First-principles data

Task: estimate the r2SCAN+rVV10 result for Rh<sub>2</sub>Si (rhodium silicide) (Pnma).
Answer: ΔH<sub>f</sub> -0.8 eV per atom

Task: estimate the r2SCAN result for a (110)-oriented surface of W<sub>3</sub>Cr intermetallic (Fm-3m) (thickness t = 6.5 Å).
Answer: surface formation energy 3.5 J m⁻²

Task: estimate the HSE06 result for a neutral missing oxygen atom (next to 3 Pt) in a sheet of MnPt<sub>3</sub>O<sub>8</sub> (manganese platinum oxide) (36 atoms per supercell) (remark: not the ground state).
Answer: calculated max. energy gap near E<sub>F</sub> 2.519 eV, calculated E<sub>LUMO</sub> − E<sub>HOMO</sub> 2.519 eV, net spin magnetic moment per cell 9 μ_B and maximum site-projected spin moment 3.120 μ_B

Q: What does PET-OMat-S (machine-learned potential) give for Fe substituting for Cr in Zr2CrZn (P4/mmm) (1 in 8)?
A: The substitutional energy is -0.7 eV.

Task: estimate the r2SCAN result for a (110)-oriented surface of CaScSe<sub>2</sub> (calcium scandium selenide) (P4/mmm) (thickness t = 14.0 Å).
Answer: ⟨d<sub>NN</sub>⟩ 2.779 angstrom, slab thickness between the outermost nuclei 11.68 angstrom and minimum atomic pair distance r<sub>min</sub> 2.617 angstrom

Q: What does PBEsol give for a neutral missing palladium atom in MgPt<sub>6</sub>Pd intermetallic (Fm-3m) (32 atoms per supercell)?
A: The density of states within about 0.4 eV of the Fermi energy is 0.982 states/eV per atom.

Q: What does PBEsol give for K3Na2I5 (Immm)?
A: The calculated direct band gap is 3.650 eV.

Q: What does MACE-MPA-0 (machine-learned potential) give for W<sub>4</sub>IrRh<sub>3</sub>Ni<sub>16</sub> intermetallic (P-43m)?
A: The polycrystalline shear wave velocity is 3.285 km s⁻¹ and the Debye temperature from elastic constants is 477.2 K.

Task: estimate the PBEsol result for a (100)-oriented surface of Sr<sub>2</sub>Pd<sub>4</sub>As<sub>3</sub> (strontium palladium arsenide) (I-4m2) (thickness t = 6.4 Å).
Answer: surface formation energy 1.1 J m⁻²

Q: What does vdW-DF-cx give for Heusler AlCo<sub>2</sub>Nb (Fm-3m)?
A: The density of states within about 0.4 eV of the Fermi energy is 0.619 states/eV per atom, the spin polarization P close to the Fermi level is 2.93 % and the maximum site-projected spin moment is 0.916 μ_B.
When AlCo2Nb (Fm-3m) is measured, the ordered moment is 0.67 μB (for Co).

Task: estimate the r2SCAN result for a neutral missing iridium atom (site 2 of 3) in La<sub>2</sub>Ir<sub>4</sub>CuGa<sub>3</sub> intermetallic (P-4m2) (30 atoms per supercell).
Answer: density of states within about 0.4 eV of the Fermi energy 0.456 states/eV per atom

Task: estimate the r2SCAN+rVV10 result for an ultrathin sheet of ordered MoS<sub>0.5</sub>Te<sub>1.5</sub> (C2/m) (4-layer-thick film).
Answer: cleaving energy 0.4 J m⁻²

Task: estimate the MS1 result for a silicon atom occupying an oxygen lattice site in ilmenite LiNbO<sub>3</sub> (1/24 substitution) (remark: doubtful: it includes the strain energy of another functional's geometry).
Answer: substitutional energy 7.2 eV

Q: What does HSE06 give for a (101)-oriented film of Sc<sub>2</sub>O (scandium oxide) (thickness of about 12 Å, with substitution of the outermost Sc by Ga)?
A: The calculated band gap is 0.0 eV.

Q: What does PBEsol give for a neutral missing yttrium atom in BaYCu<sub>2</sub>Ge<sub>2</sub> (barium yttrium copper germanide) (P-3m1) (24 atoms per supercell)?
A: The density of states within about 0.4 eV of the Fermi energy is 0.473 states/eV per atom.

Q: What does GAM give for Al<sub>2</sub>As<sub>5</sub>Ga<sub>4</sub>P (R3)?
A: The calculated max. energy gap near E<sub>F</sub> is 1.120 eV and the calculated E<sub>LUMO</sub> − E<sub>HOMO</sub> is 1.120 eV.